- LiTlBa2Mg4W2O24P4 (#12): r²SCAN+rVV10 shear modulus 33 GPa, elastic modulus 84 GPa
- SrC2O2N2 (strontium cyanate) (#161): HSE atomic volume 12.5 Å³/atom [observed: volume 12.28 Å³/atom (diffraction)]
- Nb16Ca6LiO32 (#3): r²SCAN E_form -2.82 eV atom⁻¹
- cubic zirconium dioxide: r²SCAN elongation of the crystal's equilibrium form 1, flatness of the equilibrium crystal habit 1, average surface energy of the equilibrium crystal shape 1.10 J/m^2, energy of formation of a 5 nm nanocrystal -3.584 eV atom⁻¹, sphericity (Wulff construction) 0.89 [observed: ZrO2 (monoclinic, P21/c): mean surface energy 1.9 J/m² (surface enthalpy, derived from experimental data)]
- Ir2ZnS4 (#12): HSE theoretical bandgap 1.24 eV
- Zn15Sn16GeAs8P24 (P1): r²SCANh theoretical bandgap 0.42 eV
- BiGeSe2I (#12), (40-1) slab: r²SCAN+D4 E_surf 0.26 J/m^2
- InTe (R-3m): r²SCAN+rVV10 magnetization M 0.00 μB per atom